Computed values

crystal  space group  case  theory  computed Eg^dir [eV]  measured
scheelite-type ZrSiO4(001) surface  -  5.3-Å-thick slab  PBE+rVV10L  4.062  -
SiS2  P42/nmc, #137  atomically thin sheet, 3-layer-thick film  HSE06@PBE  3.090  -
hexagonal La2O3(0001) surface  -  18.1-Å-thick slab  PBE  4.021  La2O3 (C-form, Ia-3): optical gap 5.6 eV (film, onset of strong absorption, UV absorption edge)
HgZnTe2  R3m  (11-20) surface, 11.1 Å film  r²SCAN+D4  1.210  -
HfSiO4(010) surface  Cmmm, #65  9.8-Å-thick slab  HSE06@PBE  3.090  -
rock-salt MgS(001) surface  -  15.5-Å-thick slab  HSE06@PBE  4.200  -
GaBiCS  R3m, #160  -  HSE06@PBE  2.201  -
Cd2CaAs2(11-20) surface  P-3m1, #164  8.9-Å-thick slab  PBE0@PBE  1.513  -
zinc-blende GaN  F-43m  (110) surface, 9.5 Å film  PBE0@PBE  3.526  bulk GaN (cubic, F-43m): band gap 3.23 eV (300 K)
ordered Ge0.5Si0.5O2  Cmmm, #65  -  HSE06@PBE  4.643  -
ordered In0.5Ga0.5N(110) surface  I-42d, #122  6.8-Å-thick slab  HSE06@PBE  1.792  In0.5Ga0.5N (alloy, wurtzite, P63mc): band gap 1.75 eV (film, 295 K, optical absorption)
cubic InP(110) surface  F-43m, #216  12.4-Å-thick slab  LDA  1.024  bulk InP (cubic (-43m), F-43m): band gap 1.35 eV